How well do first-principles methods describe CrPS4 (C2/m)?

Néel temperature
- expt.: 36 K (bulk, A-type, approximate)
- expt.: 37.9 K (by magnetometry, on a single crystal)
- calculated, r2SCAN linear response, Monte Carlo: 54 K
- calculated, r2SCAN+rVV10: 35 K

Highest zone-center phonon (calculated without LO-TO splitting)
- expt.: 610 cm⁻¹ (single crystal, Raman scattering at room temperature)
- calculated, r2SCAN+rVV10: 603 cm⁻¹

Band gap
- expt.: 1.4 eV (optical gap, optical absorption edge)
- calculated, LDA: 0.38 eV
- calculated, r2SCAN+rVV10: 1.27 eV
- calculated, SCAN+rVV10: 1.31 eV
- calculated, rVV10: 0.59 eV
- calculated, M06-2X: 4.65 eV
- calculated, HSE06: 2.04 eV
- calculated, rev-vdW-DF2: 0.52 eV
- calculated, GW (G0W0@r2SCAN): 2.34 eV
- calculated, r2SCAN: 1.14 eV
- calculated, PBEsol+U+SOC: 0.98 eV
- calculated, optB88-vdW: 0.51 eV
- calculated, RPBE: 0.67 eV
- calculated, HSE03: 1.79 eV
- calculated, PBEsol+DMFT: 1.47 eV